{"compound": "Hg2Mg3S4Se", "space_group": "R3m", "system": "-2% biaxial strain in the (0001) plane", "method": "SevenNet-0 (machine-learned potential)", "mean atomic volume [Å^3/atom]": 25}
{"compound": "Zn2SSe", "space_group": "P3m1", "method": "GGA-PBE", "mean atomic volume [Å^3/atom]": 22}
{"compound": "AlGaP₂", "space_group": "P4̄m2", "system": "uniaxial strain ε = -1.5% along [100]", "method": "GGA-PBE", "mean atomic volume [Å^3/atom]": 21}
{"compound": "tetragonal tungsten(VI) oxide", "space_group": "P4/ncc", "system": "+3% (100) biaxial strain", "method": "GGA-PBE", "mean atomic volume [Å^3/atom]": 15, "experiment": "unstrained WO3 (P4/ncc): volume = 13.74 Å³/atom (diffraction)"}
{"compound": "Au", "space_group": "Fm-3m", "method": "GGA-PBEsol", "mean atomic volume [Å^3/atom]": 17, "experiment": "volume = 16.96 Å³/atom (diffraction)"}
{"compound": "Ti₃HfO₈", "space_group": "Immm", "system": "+3.6% (001) biaxial strain", "method": "r²SCAN", "mean atomic volume [Å^3/atom]": 12}
{"compound": "Ti₂NiS₂Se₂", "space_group": "Cm", "method": "GFN1-xTB (tight binding)", "remark": "doubtful: it relaxed to a cell whose proportions differ from the given one's by over 8%", "mean atomic volume [Å^3/atom]": 18}
{"compound": "Ti₂PbBaO₆", "space_group": "Fm3̄m", "method": "GGA-PBEsol", "mean atomic volume [Å^3/atom]": 12}
{"compound": "Sr3P4", "space_group": "Fdd2", "system": "+3% uniaxial strain along [001]", "method": "GGA-PBEsol", "mean atomic volume [Å^3/atom]": 26, "experiment": "unstrained Sr3P4 (Fdd2): volume = 25.90 Å³/atom (diffraction)"}
{"compound": "WRb₄S₄", "space_group": "P4̄3m", "method": "PET-OMat-S (machine-learned potential)", "mean atomic volume [Å^3/atom]": 35}
{"compound": "La₂NCl₃", "space_group": "Ibam", "system": "+0.5% (001) biaxial strain", "method": "PET-MAD-S 1.6 (machine-learned potential)", "mean atomic volume [Å^3/atom]": 25}
{"compound": "MgAl", "space_group": "P-6m2", "method": "WC", "mean atomic volume [Å^3/atom]": 19}
{"compound": "VAl₂O₅", "space_group": "I4₁/amd", "method": "PBE+U", "mean atomic volume [Å^3/atom]": 12}
{"compound": "MnBe₃", "space_group": "Pm3̄m", "method": "r²SCAN", "mean atomic volume [Å^3/atom]": 9}
{"compound": "Ba2BiTaO6", "space_group": "C2/m", "method": "GGA-PBE", "mean atomic volume [Å^3/atom]": 16}
{"compound": "Pt₂ErSi₂", "space_group": "I4/mmm", "method": "MACE-MPA-0 (machine-learned potential)", "mean atomic volume [Å^3/atom]": 17}
{"compound": "BaCl₂ (barium chloride)", "space_group": "P3̄m1", "method": "r2SCAN+D3(BJ)", "mean atomic volume [Å^3/atom]": 35, "experiment": "BaCl2 (Fm-3m): volume = 32.95 Å³/atom (diffraction)"}
{"compound": "TiHf₃O₈", "space_group": "P4̄m2", "method": "DFT-LDA", "mean atomic volume [Å^3/atom]": 10}
{"compound": "Si₂GeSn", "space_group": "Cm", "system": "uniaxial strain ε = +0.5% along [100]", "method": "GFN1-xTB (tight binding)", "mean atomic volume [Å^3/atom]": 25}
{"compound": "Re₂VAl", "space_group": "F4̄3m", "system": "uniaxial strain ε = +3% along [001]", "method": "CHGNet 0.3.0 (machine-learned potential)", "mean atomic volume [Å^3/atom]": 14}
{"compound": "TaPt₂Si", "space_group": "Pmc2₁", "method": "GGA-PBE", "mean atomic volume [Å^3/atom]": 16}
{"compound": "FeMnBa₂O₆", "space_group": "P4/mmm", "system": "+1% (001) biaxial strain", "method": "PET-OMat-S (machine-learned potential)", "mean atomic volume [Å^3/atom]": 13}
{"compound": "ZrSn3S8", "space_group": "R-3m", "method": "DFT-LDA", "mean atomic volume [Å^3/atom]": 22}
{"compound": "HgMgAg₂As₂S₆", "space_group": "P1", "method": "DFT-LDA", "mean atomic volume [Å^3/atom]": 20}
{"compound": "Mo₂WNbGe₈", "space_group": "Pmmm", "method": "PET-OMAD-S (machine-learned potential)", "mean atomic volume [Å^3/atom]": 15}
{"compound": "Al₂Sc₃BN₆", "space_group": "P3m1", "method": "r²SCAN", "mean atomic volume [Å^3/atom]": 12}
{"compound": "MoSTe", "space_group": "R3m", "system": "-0.8% (0001) biaxial strain", "method": "optB88-vdW", "mean atomic volume [Å^3/atom]": 22}
{"compound": "PtAg₃", "space_group": "Pm3̄m", "system": "+1.5% (001) biaxial strain", "method": "r²SCAN", "mean atomic volume [Å^3/atom]": 17}
{"compound": "WC-type tantalum nitride", "system": "-1% (0001) biaxial strain", "method": "GGA-PBE", "mean atomic volume [Å^3/atom]": 11, "experiment": "unstrained TaN (P-6m2): volume = 10.78 Å³/atom (diffraction)"}
{"compound": "TiBa₃O₅", "space_group": "I4/mcm", "method": "rigid-ion Morse (force field)", "mean atomic volume [Å^3/atom]": 18}
{"compound": "InCuClBr", "space_group": "Amm2", "method": "rev-vdW-DF2", "mean atomic volume [Å^3/atom]": 23}
{"compound": "TaVC₂", "space_group": "R3̄m", "system": "uniaxial strain ε = +2.25% along [0001]", "method": "GGA-PBEsol", "mean atomic volume [Å^3/atom]": 10}